We ran r²SCAN on Li2C2O4 [P21/c] and found that its density ρ is 2.20 g/cm^3, its decomposition energy ΔE_d (compound minus competing phases) is 59 meV per atom and its energy of cohesion is 5.43 eV per atom.
We ran HSE06 on monoclinic Pt2Ca6N [P21/c] and found that its computed energy gap is 0.00 eV.
When orthorhombic Zn2AsN3 [Cmc21] is calculated with r²SCAN, the G-modulus is 88 GPa and the modulus of elasticity in tension is 226 GPa.
When the (210) surface of NiGeTeO6 [P42nm] is calculated with r²SCAN+U (remark: may be polar), the surface energy is 1.44 J/m2.
We ran r²SCAN on tetragonal SnZrTe [P4/nmm] and found that its volume per atom is 24.6 Å3/atom.
When an interstitial F atom in orthorhombic Sc3SeS2 [Immm] is calculated with r²SCAN, the E_b of one added F atom is 3.18 eV, the change in cell volume induced by one extra fluorine atom is 20.6 Å³ and the net spin moment change of the simulation cell after inserting one fluorine atom is 0.00 μB.
When orthorhombic SnLa2Se5 (100) [Pbam] is calculated with r²SCAN+rVV10, the work function φ is 5.50 eV.
We ran r²SCAN on tetragonal Ga2Sr3O6 (110) [I4/mmm] and found that its surface energy is 1.05 J/m2.
When an interstitial S atom in cubic Al2Ta3C [P4132] is calculated with r²SCAN, the net spin moment change of the simulation cell after inserting one sulfur atom is 0.00 μB.
We ran HSE06+D3 on orthorhombic PbCaSr [Pnma] and found that its volume per atom is 33.5 Å3/atom. In the lab, it shows a volume of 35.84 Å³/atom (diffraction).
When cubic VGe (100) [P213] is calculated with r²SCAN, the surface energy is 1.68 J/m2.
We ran r²SCAN+U on trigonal TiNiTeO6 (0001) [P-31c] and found that its surface energy is 0.68 J/m2.
We ran r²SCAN on CaLa3Fe4O12 [Pm] and found that its G-modulus is 78 GPa and its modulus of elasticity in tension is 204 GPa.
We ran r²SCAN on orthorhombic Rh48W15Sc [Fmm2] and found that its net magnetization is 0.00 μB per atom.
When monoclinic HgAg2GeTe3S [Cm] is calculated with r²SCAN+rVV10, the volume per atom is 29.0 Å3/atom.
We ran r²SCAN on monoclinic In5Pt2Hf4 [P2/m] and found that its net magnetization is 0.00 μB per atom.
When orthorhombic nickel monosilicide (NiSi) [Pmmn] is calculated with r²SCAN, the net magnetization is 0.00 μB per atom.
When tetragonal Ni4Si (310) [I4/m] (spin polarisation off) is calculated with r²SCAN, the surface energy is 2.33 J/m2.
We ran r²SCANh on Cu4Al3Sb(SO4)8 [C2/m] and found that its volume per atom is 13.1 Å3/atom.
We ran r²SCAN on defect chalcopyrite CdAl2S4 [I-4] and found that its r2SCAN electronic dielectric constant is 4.65.
When Al2GeS [I-42d] is calculated with r²SCAN, harmonic, the minimum optical phonon frequency at q = 0 (r2SCAN, imaginary given as negative) is 104 1/cm, the highest zone-centre mode frequency from r²SCAN, neglecting LO–TO splitting is 400 1/cm, the r2SCAN frequency of the softest cell-doubling mode (imaginary shown as negative) is 77 1/cm, the softest unstable phonon frequency calculated with the r2SCAN functional (negative, or 0 if there is none) is 0 1/cm, the maximum phonon frequency (r2SCAN) is 428 1/cm and the average phonon frequency (r2SCAN) is 246 1/cm.
We ran r²SCAN on monoclinic Al2Mn2As [C2/m] and found that its ΔE for the lowest-energy site swap of two unlike atoms is 0.03 eV.
When tetragonal Ir3WTi4 (314) [I4/mmm] is calculated with r²SCAN, the work function φ is 3.94 eV.
When rhombohedral BaSnB2O6 [R-3] is calculated with r²SCAN, the ΔH_f is -2.61 eV per atom.